According to GGA-PBEsol, BiSi2TaO8 (I-4m2) has a theoretical lowest direct bandgap of 1.625 eV.

At the GGA-PBEsol level, PdPt5Ge3 (Amm2) shows a cell volume per atom of 15.1 Å^3/atom.

According to GGA-PBEsol, LiBi (P4/mmm) has a C13 of 23.92 GPa, a C33 of 45.41 GPa, a C44 of 9.52 GPa, a VRH Poisson's ratio of 0.334, a longitudinal sound speed in the polycrystalline material of 2.763 km s⁻¹ and a polycrystalline shear wave velocity of 1.381 km s⁻¹.

According to GGA-PBEsol, LiMnSeTe (Cm) (uniaxial [100] strain of +1.5%) (remark: doubtful) has a strain energy of 0.631 meV atom⁻¹.

According to GGA-PBE, Na2YAuCl6 (Fm-3m) has a cell volume per atom of 30.2 Å^3/atom.

At the GGA-PBE level, Ca2SbPO6 (Fm-3m) shows a cell volume per atom of 12.2 Å^3/atom.

At the PW91 level, MgGeN2 (P3m1) (uniaxial [0001] strain of -0.8%) shows a cell volume per atom of 12.5 Å^3/atom.

According to AM05, A15 Cr3Pt (starting from the P42/mmc structure) has an average DOS within approximately ±0.2 eV of the Fermi level of 1.500 states/eV per atom and an energy relative to the Pm-3n phase of 0.000 meV atom⁻¹.

According to EAM (force field), NiCu3 (Cmmm) (biaxially strained by +1.2% in the (100) plane) has a cell volume per atom of 11.9 Å^3/atom.

At the GGA-PBE level, an atomically thin sheet of GeAsSe shows a lowest optical phonon frequency at Γ (imaginary shown as negative) of 27.55 cm-1.

According to PET-OMAD-S+D3(BJ) (machine-learned potential), InGa3S4 (P3m1) has a Voigt–Reuss–Hill shear modulus of 22.23 GPa, an E_Hill of 55.95 GPa, a C11 of 106.7 GPa, a C12 of 33.07 GPa, a C13 of 15.78 GPa and a C33 of 43.94 GPa.

At the PBE+D3(BJ) level, chalcopyrite CuAlS2 (uniaxial [100] strain of +1.5%) shows a hole effective mass (harmonic mean over directions) of 0.719 mₑ. Experimentally, unstrained CuAlS2 (I-42d) has a hole mass of 1.1 m_e (single crystal, heavy holes, topmost valence band V1, from exciton translation mass 1.0-1.3, exciton reflectivity analysis).

According to GGA-PBEsol, In2GaAlO6 (Cm) (biaxially strained by +1.5% in the (001) plane) has a theoretical lowest direct bandgap of 1.521 eV.

According to PBE+U, K2FeNb5O15 (Cmmm) has an a of 10.31 angstrom, a lattice parameter b of 15.37 angstrom and a c-axis length of 3.926 angstrom.

At the GGA-PBE level, Pb2SO5 (C2/m) (+2% biaxial strain in the (001) plane, other dimensions held) shows a strain energy of 2.947 meV atom⁻¹ and a half-trace of the in-plane stress tensor (compression negative) of 1.485 GPa.

According to GGA-PBEsol, In2Al3NP4 (Cm) (biaxially strained by +1% in the (010) plane) has an effective mass of electrons of 0.14 mₑ.

At the GGA-PBE level, Zn2SSe (P-4m2) (biaxially strained by -1% in the (001) plane) shows a strain energy of 1.238 meV atom⁻¹ and a half-trace of the in-plane stress tensor (compression negative) of -0.841 GPa.

At the WC level, ferroselite (FeSe2) (biaxially strained by +1% in the (010) plane) shows a strain energy of 3.256 meV atom⁻¹ and a half-trace of the in-plane stress tensor (compression negative) of 3.069 GPa.

At the GGA-PBE level, 18R-ZnS shows a cell volume per atom of 20.2 Å^3/atom. When ZnS (8-layer polytype, P63mc) is measured, the volume is 19.71 Å³/atom (diffraction).

At the GGA-PBE level, SrCaRu2O6 (Fm-3m) shows an enthalpy of formation of -1.72 eV per atom.

At the rSCAN level, TaAs (P-6m2) (biaxially strained by +3% in the (0001) plane) shows a cell volume per atom of 18.0 Å^3/atom.

At the SevenNet-l3i5 (machine-learned potential) level, PbLa2ZrO6 (I-42m) (remark: without LO-TO splitting) shows a highest optical phonon frequency at Γ of 637 cm-1.

According to PET-OMat-S (machine-learned potential), InSbSTe2 (R3m) (remark: without LO-TO splitting) has a highest optical phonon frequency at Γ of 231 cm-1.

At the GGA-PBE level, La2YScO6 (P3m1) (remark: doubtful) shows an effective mass of electrons of 1.67 mₑ.